Simulation summary

With HSE06@PBE, we obtain for a two-dimensional crystal of Hf$_{2}$ZrS$_{6}$ (C2/m) (2 layers thick) a computed band gap of 2.00 eV.

With DFT-HSE06, we obtain for a (11-20)-oriented surface of ordered InAs$_{0.5}$Sb$_{0.5}$ (P3m1) (9.0 Å slab) a computed band gap of 1.41 eV. In the lab, InAs0.5Sb0.5 (alloy, zinc blende, F-43m) shows a band gap of 0.11 eV (film, 5 K, magneto-infrared transmission).

Calculations on SrCu2As2 (I4/mmm) with DFT-r2SCAN yield a computed band gap of 0.00 eV. Experiment gives it a band gap of 0 eV (metallic, no gap).

With HSEsol, we obtain for a (1 1 1)-oriented surface of K$_{2}$S (dipotassium monosulfide) (Fm-3m) (17.2 Å slab) a computed band gap of 2.93 eV.

Calculations on a thin film exposing the (001) face of BaLa$_{2}$HfO$_{6}$ (~9 Å thick, indexed on the ordered crystal's axes, outermost La replaced by Sc) with DFT-PBE yield a computed band gap of 3.65 eV.

Calculations on Na$_{3}$In$_{2}$CoO$_{6}$ (C2/m) with DFT-HSE06 yield a computed band gap of 4.18 eV.

Calculations on a (0001)-oriented surface of α-gallium sesquioxide (9.0 Å slab) with PBE0@PBE yield a computed band gap of 5.42 eV. Experiment gives bulk Ga2O3 (α, corundum, R-3c) a band gap of 5.1 eV.

With PBE+D3(BJ), we obtain for a two-dimensional crystal of MoSSe (P-3m1) (2 layers thick) a computed band gap of 0.88 eV. As measured, MoSSe (P3m1) has an optical gap of 1.78 eV (film, 1 layer, 0 K, photoluminescence of the neutral exciton).

With DFT (LDA), we obtain for PI$_{3}$ (phosphorus(III) iodide) (R-3) (remark: doubtful: the k-points may have missed a band edge, or a crossing of bands) a computed band gap of 1.81 eV.

With r2SCAN+D4, we obtain for a two-dimensional crystal of ordered In$_{0.25}$Ga$_{0.75}$Se (P2$_{1}$/m) (3 layers thick) a computed band gap of 1.60 eV.

With DFT (LDA), we obtain for a (010) film of TaTiSi2 (about 10 Å thick (on the ordered crystal's own axes), with Hf for the outermost Ta) a computed band gap of 0.00 eV.

With DFT-PBE, we obtain for LuSc3S4 (Pm-3m) a computed band gap of 0.00 eV.

Calculations on ordered AlP$_{0.5}$As$_{0.5}$ (C2) with PBE0@PBE yield a computed band gap of 2.56 eV.

Calculations on BeZn2S2Se (Imm2) with DFT-PBE yield a computed band gap of 2.59 eV.

With DFT-HSE06, we obtain for Cd4SSeTe2 (11-20) (R3m) (4.4 Å film) a computed band gap of 2.81 eV.

Calculations on a two-dimensional crystal of 1T-hafnium(IV) sulfide (P-3m1) (1L) with DFT-HSE06 yield a computed band gap of 2.03 eV. As measured, bulk HfS2 (P-3m1) has a band gap of 2.02 eV (300 K, transmittance and thermoreflectance).